DFT results

* MgSiO3 (C2/m): GGA-PBEsol elastic Debye temperature 696.5 K [experiment: MgSiO3 (enstatite, Pbca): Debye temperature = 731 K (from elastic constants, from room-temperature mean sound velocity)]
* SnWO5 (Pm): GGA-PBEsol lowest optical phonon at the zone centre (negative if imaginary) -102.6 cm⁻¹
* tetradymite-type Sb2SeTe2 (R-3m), +1.5% uniaxial strain parallel to [11-20]: rev-vdW-DF2 volume 31 Å³ per atom [experiment: unstrained Sb2SeTe2 (R-3m): volume = 30.32 Å³/atom (302 K, diffraction)]
* 2H-SnS2, (0001)-plane biaxial strain: +0.5%: vdW-DF-cx (remark: without LO-TO splitting) top optical phonon 326 cm⁻¹ [experiment: unstrained SnS2 (P-3m1): highest zone-centre phonon = 339 cm⁻¹ (single crystal, room-temperature far-infrared reflectivity)]
* ZrHfGe2O8 (I-4m2), (001)-plane biaxial strain: -1.5%: GGA-PBEsol lattice constant a 6.577 Å, lattice constant c 6.317 Å, density 6.599 g/cm³, mean distance to the nearest neighbour 1.801 Å, shortest distance from Ge to its first shell of neighbours 1.744 Å, longest distance from Ge to its first shell of neighbours 1.745 Å
* HgCdSSe (Pmm2): MACE-MPA-0 (machine-learned potential) bulk modulus 43 GPa
* Si3Ge2Sn (P3m1), -1% uniaxial strain parallel to [0001]: GFN1-xTB (tight binding) volume 24 Å³ per atom
* lead zirconium sulfide (Pb3Zr2S7) (I4/mmm): DFT-LDA (remark: doubtful: it includes the strain energy of another functional's geometry) energy of formation -1.1 eV per atom